According to r²SCAN, monoclinic CuNiO2 (space group C2/m) (+1% isotropic strain within the (001) plane) (remark: doubtful; without LO-TO splitting) has a top zone-centre optical mode of 545 cm⁻¹.

At the HISS level, tetragonal SrGa3Si (space group I4mm) (remark: without LO-TO splitting) shows a top zone-centre optical mode of 342 cm⁻¹.

At the HSE level, Hf2Pt3 (space group I4/mmm) (remark: without LO-TO splitting) shows a top zone-centre optical mode of 176 cm⁻¹.

According to GGA-PBEsol, tetragonal MgGa2Ge (space group P4/mmm) (remark: without LO-TO splitting) has a top zone-centre optical mode of 221 cm⁻¹.

At the r²SCAN level, hexagonal LaAlSi (space group P-6m2) (at the lattice parameters of LaAlGe) (remark: without LO-TO splitting) shows a top zone-centre optical mode of 398 cm⁻¹. As measured, unstrained LaAlSi (body-centered tetragonal, LaPtGe-type, I41md) has a highest zone-centre phonon of 422 cm⁻¹ (single crystal, 300 K, polarized Raman spectroscopy).

At the DFT-LDA level, orthorhombic Rb2CdI3Cl (space group Immm) (remark: without LO-TO splitting) shows a top zone-centre optical mode of 247 cm⁻¹.

According to HSE, tetragonal CaAl2S4 (space group I422) (remark: without LO-TO splitting) has a top zone-centre optical mode of 522 cm⁻¹.

According to PET-OMat-S (machine-learned potential), orthorhombic TiNbGaAl (space group Pmmm) (-1% isotropic strain within the (100) plane) (remark: without LO-TO splitting) has a top zone-centre optical mode of 321 cm⁻¹.